TiMoN2 [P63/mmc], under biaxial strain of -3% in the (0001) plane by DFT (PBE) → lowest optical phonon at the zone centre (negative if imaginary) 135.4 cm⁻¹
ordered W0.2Mo0.8S2 [Cm] by GFN1-xTB (tight binding) (remark: without LO-TO splitting) → highest zone-center phonon frequency 418 cm⁻¹
MnFeNi2 [I-4m2], [100] axis strained uniaxially by -1.5% by DFT (PBEsol) (remark: not the ground state; doubtful: the cells may be in different spin or electronic states, so their differences needn't come from the stated change) → volume 11 Å³ per atom
NbTi2Si6 [C222] by PET-OMAD-S (machine-learned potential) → volume 14 Å³ per atom
selenium [Pm-3m] by DFT-LDA → volume 21 Å³ per atom [experiment: Se (P21/c): volume 28.47 Å³/atom (173 K, diffraction)]
Sn4AsF4Cl [Cm], P = 1.5 GPa by DFT-LDA → volume 18 Å³ per atom
CaPb2Zr3O9 [P4mm], under biaxial strain of -1% in the (001) plane by PET-MAD-S 1.6 (machine-learned potential) → volume 14 Å³ per atom
TaNb2CN2 [Imm2], under biaxial strain of +3% in the (001) plane by r2SCAN meta-GGA → density of states within about 0.2 eV of the Fermi level 0.318 states/eV per atom, energy relative to the unstrained cell 31.91 meV/atom, mean in-plane stress, positive in tension 15.05 GPa
Mo3SnS8 [P-6m2] by rev-vdW-DF2 → volume 19 Å³ per atom
TiMo [R-3m], at 3 GPa by DFT (PBEsol) → calculated band gap 0.0 eV
YHg [Pm-3m] by r2SCAN meta-GGA → lattice constant a 3.706 Å, density 9.442 g/cm³, mean distance to the nearest neighbour 3.210 Å, shortest distance from Y to its first shell of neighbours 3.210 Å, longest distance from Y to its first shell of neighbours 3.210 Å [experiment: a = 3.682 Å (diffraction)]
Ag2TaNbO6 [R3], under biaxial strain of +2% in the (0001) plane by DFT (PBEsol) → volume 12 Å³ per atom